At the r2SCAN and r2SCAN+rVV10 level, MgCrO4·5H2O (P-1) shows a high-frequency relative permittivity of 2.57, a phonon contribution to the static permittivity of 3.25, an index of refraction (n) of 1.60, an optical anisotropy Δn of 0.036, a below-bandgap Fresnel reflectance of 0.054 and an electronic polarizability of 15.1 Å³ per formula unit.

According to HSE06, marcasite lithium superoxide (Pnnm, No. 58) has a high-frequency relative permittivity of 2.74, an index of refraction (n) of 1.66, an optical anisotropy Δn of 0.134, a below-bandgap Fresnel reflectance of 0.061 and an electronic polarizability of 2.35 Å³ per formula unit.

According to HSE06, ZrGa2Ba3O8 (P-3m1, No. 164) has a high-frequency relative permittivity of 3.68, an index of refraction (n) of 1.92, an optical anisotropy Δn of 0.065, a below-bandgap Fresnel reflectance of 0.099 and an electronic polarizability of 24.7 Å³ per formula unit.

At the r2SCAN level, PtCa6O8 (Fm-3m, No. 225) shows a high-frequency relative permittivity of 3.69, a phonon contribution to the static permittivity of 7.26, an index of refraction (n) of 1.92, an optical anisotropy Δn of 0.000, a below-bandgap Fresnel reflectance of 0.099 and an electronic polarizability of 23.8 Å³ per formula unit.

At the HSE06 level, ZnSr2SbP (Cmc21, No. 36) shows a high-frequency relative permittivity of 8.34, an index of refraction (n) of 2.89, an optical anisotropy Δn of 0.279, a below-bandgap Fresnel reflectance of 0.236 and an electronic polarizability of 24.4 Å³ per formula unit.

According to r2SCAN, TaSbO4 (Pnna, No. 52) (remark: has imaginary modes) has a high-frequency relative permittivity of 5.28, an index of refraction (n) of 2.30, an optical anisotropy Δn of 0.109, a below-bandgap Fresnel reflectance of 0.155, an electronic polarizability of 11.5 Å³ per formula unit and a highest polar LO phonon frequency of 799 cm^-1. Experiment gives TaSbO4 (stibiotantalite, Pna21) a refractive index of 2.46 (single crystal, at 589 nm, greatest principal value) and a size of the birefringence of 0.08 (single crystal, at 589 nm).

At the HSE06 level, GaCoFeTi (F-43m, No. 216) shows a high-frequency relative permittivity of 24.1, an index of refraction (n) of 4.91, an optical anisotropy Δn of 0.000, a below-bandgap Fresnel reflectance of 0.437 and an electronic polarizability of 10.1 Å³ per formula unit.

According to HSE06, high-temperature tetragonal NiLa2O4 has a high-frequency relative permittivity of 4.67, an index of refraction (n) of 2.16, an optical anisotropy Δn of 0.100, a below-bandgap Fresnel reflectance of 0.135 and an electronic polarizability of 12.4 Å³ per formula unit.

According to r2SCAN and r2SCAN+rVV10, 2H-tungsten(IV) selenide has a high-frequency relative permittivity of 11.7, a phonon contribution to the static permittivity of 0.13, an index of refraction (n) of 3.43, an optical anisotropy Δn of 1.288, a below-bandgap Fresnel reflectance of 0.300 and an electronic polarizability of 11.6 Å³ per formula unit. Measurements on it find a refractive index of 4.5 and a size of the birefringence of 1.34 (layered, uniaxial, at 1550 nm, optically negative, spectroscopic ellipsometry).

At the HSE06 level, InMgF5 (C2/c, No. 15) shows a high-frequency relative permittivity of 2.05, an index of refraction (n) of 1.43, an optical anisotropy Δn of 0.015, a below-bandgap Fresnel reflectance of 0.032 and an electronic polarizability of 5.68 Å³ per formula unit.

According to r2SCAN, BaZr(BO3)2 (R-3) has a high-frequency relative permittivity of 3.28, a phonon contribution to the static permittivity of 10.2, an index of refraction (n) of 1.81, an optical anisotropy Δn of 0.146, a below-bandgap Fresnel reflectance of 0.083 and an electronic polarizability of 13.5 Å³ per formula unit.

At the HSE06 level, Be2Si2AsP3 (C2, No. 5) shows a high-frequency relative permittivity of 8.59, an index of refraction (n) of 2.93, an optical anisotropy Δn of 0.025, a below-bandgap Fresnel reflectance of 0.241 and an electronic polarizability of 23.6 Å³ per formula unit.

At the r2SCAN level, SnCuHo3S7 (P63, No. 173) shows a high-frequency relative permittivity of 7.14, a phonon contribution to the static permittivity of 8.32, an index of refraction (n) of 2.67, an optical anisotropy Δn of 0.011, a below-bandgap Fresnel reflectance of 0.207 and an electronic polarizability of 40.5 Å³ per formula unit.

At the r2SCAN level, Rb3H6TeO6Cl3 (R-3c) (remark: has imaginary modes) shows a high-frequency relative permittivity of 2.42, an index of refraction (n) of 1.55, an optical anisotropy Δn of 0.013, a below-bandgap Fresnel reflectance of 0.047, an electronic polarizability of 24.8 Å³ per formula unit and a highest polar LO phonon frequency of 3440 cm^-1.

According to HSE06, TaZrCrO6 (P42nm, No. 102) has a high-frequency relative permittivity of 4.76, an index of refraction (n) of 2.18, an optical anisotropy Δn of 0.128, a below-bandgap Fresnel reflectance of 0.138 and an electronic polarizability of 13.8 Å³ per formula unit.

At the HSE06 level, VO(SeO4) (C2/c) shows a high-frequency relative permittivity of 4.55, an index of refraction (n) of 2.13, an optical anisotropy Δn of 0.639, a below-bandgap Fresnel reflectance of 0.131 and an electronic polarizability of 11.2 Å³ per formula unit.

At the HSE06 level, Ca3IrO6 (P21/c) shows a high-frequency relative permittivity of 4.89, an index of refraction (n) of 2.21, an optical anisotropy Δn of 0.075, a below-bandgap Fresnel reflectance of 0.142 and an electronic polarizability of 17.2 Å³ per formula unit.

At the HSE06 level, MnVSb2O8 (Cmmm) shows a high-frequency relative permittivity of 4.45, an index of refraction (n) of 2.11, an optical anisotropy Δn of 0.247, a below-bandgap Fresnel reflectance of 0.127 and an electronic polarizability of 17.1 Å³ per formula unit.

According to r2SCAN, NaVO2F2 (P21) has a high-frequency relative permittivity of 3.19, a phonon contribution to the static permittivity of 8.79, an index of refraction (n) of 1.79, an optical anisotropy Δn of 0.524, a below-bandgap Fresnel reflectance of 0.079 and an electronic polarizability of 7.64 Å³ per formula unit.

According to r2SCAN, NaAl(CO3)(OH)2 (sodium aluminum hydroxycarbonate) (Imma, No. 74) has a high-frequency relative permittivity of 2.35, a phonon contribution to the static permittivity of 3.20, an index of refraction (n) of 1.53, an optical anisotropy Δn of 0.124, a below-bandgap Fresnel reflectance of 0.044 and an electronic polarizability of 7.22 Å³ per formula unit. When it is measured, the refractive index is 1.53 (dawsonite).

According to HSE06, Li2Mn(SO4)2 (lithium manganese sulfate) (P21/c, No. 14) has a high-frequency relative permittivity of 2.40, an index of refraction (n) of 1.55, an optical anisotropy Δn of 0.016, a below-bandgap Fresnel reflectance of 0.046 and an electronic polarizability of 12.0 Å³ per formula unit.

At the r2SCAN and r2SCAN+rVV10 level, NdKS2 (R-3m, No. 166) shows a high-frequency relative permittivity of 4.58, a phonon contribution to the static permittivity of 7.39, an index of refraction (n) of 2.14, an optical anisotropy Δn of 0.286, a below-bandgap Fresnel reflectance of 0.132 and an electronic polarizability of 14.3 Å³ per formula unit.

At the r2SCAN level, SnBaGeO5 (C2/c, No. 15) shows a high-frequency relative permittivity of 3.60, a phonon contribution to the static permittivity of 8.08, an index of refraction (n) of 1.90, an optical anisotropy Δn of 0.059, a below-bandgap Fresnel reflectance of 0.096 and an electronic polarizability of 12.8 Å³ per formula unit.

At the HSE06 level, MnTl2GeTe4 (I-42m, No. 121) shows a high-frequency relative permittivity of 11.0, an index of refraction (n) of 3.32, an optical anisotropy Δn of 0.067, a below-bandgap Fresnel reflectance of 0.289 and an electronic polarizability of 45.6 Å³ per formula unit.